Computed values

[PBEsol] Ba2 Ca1 O6 W1 (space group No. 87), point defect Liᵢ[0], pure-element reservoirs, 30-atom supercell (remark: doubtful: it includes the strain energy of another functional's geometry): E_form = 1.4 eV
[HSE06@PBE] wurtzite GaN (space group P63mc), (10-10) surface, 11.0 Å film: calculated band gap = 2.9 eV [experimental value: bulk GaN (P63mc): band gap 3.44 eV (direct)]
[PET-MAD-S 1.6+D3(BJ) (machine-learned potential)] S4 Se2 W3 (space group No. 8), ultrathin sheet, thickness of 2 layers: cleavage energy = 0.5 J/m^2
[LDA] ordered ZnS₀.₂Se₀.₈ (space group No. 8), point defect Znᵢ[0], pure-element reservoirs, 30-atom supercell (remark: doubtful: it includes the strain energy of another functional's geometry): E_form = 2.1 eV
[PBEsol] rock-salt LiCl: mean atomic volume = 16 Å^3/atom [experimental value: volume 17.00 Å³/atom (diffraction)]
[PBEsol] Al5PSbAs3 (space group P1), neutral Al vacancy (next to 2 As and 2 P), 30-atom cell (remark: doubtful): net spin magnetisation per cell = 0.434 μB, largest single-site spin moment (m_max) = 0.046 μB
[PBE] cristobalite-like GeSe₂ (space group No. 122), (110)-oriented surface, d_slab = 8.1 Å: electron affinity = 4.4 eV
[optB88-vdW] alpha-GeTe, point defect V_Ge[0], Te-rich environment, 32 atoms per supercell: E_form = 0.8 eV
[PBEsol+D3(BJ)] zinc-blende HgS, (110)-oriented surface, d_slab = 4.2 Å: electron affinity = 4.0 eV
[PBE] As1 Ga1 In1 N1 (space group No. 156), (112̄0)-oriented surface, d_slab = 7.4 Å: IP = 4.7 eV
[PBE] Ag5 Al1 (space group No. 10): heat of formation = 0.0 eV atom⁻¹
[PBE+U] CdCl2-type CoCl2 (space group R-3m): magnetization M = 1.0 μB per atom
[vdW-DF-cx] ordered BaSi₀.₇₅Ge₀.₂₅O₃ (space group No. 1): conduction-band effective mass = 0.50 mₑ
[optB88-vdW] ordered W₀.₇₅Mo₀.₂₅S₂ (space group No. 187), point defect V_S[0] (site 2 of 4), pure-element reservoirs, 48-atom supercell (remark: doubtful: it includes the strain energy of another functional's geometry): E_form = 3.3 eV
[PET-MAD-S 1.6 (machine-learned potential)] Hf4ZrC4N (space group Imm2): polycrystalline shear modulus in the Voigt-Reuss-Hill approximation = 169.9 GPa, Young's modulus (Voigt–Reuss–Hill average) = 405.1 GPa, highest zone-center phonon frequency of the computed cell = 624.6 cm-1, ΔE_mix vs. Immm Hf₄ZrN₅ and Immm Hf₄ZrC₅ = -53.44 meV/atom, Poisson's ratio (Voigt–Reuss–Hill average) = 0.192, aggregate compressional wave velocity VP = 6.212 km s⁻¹
[HSE06] NaKCl2 (space group P4/mmm): calculated band gap = 6.1 eV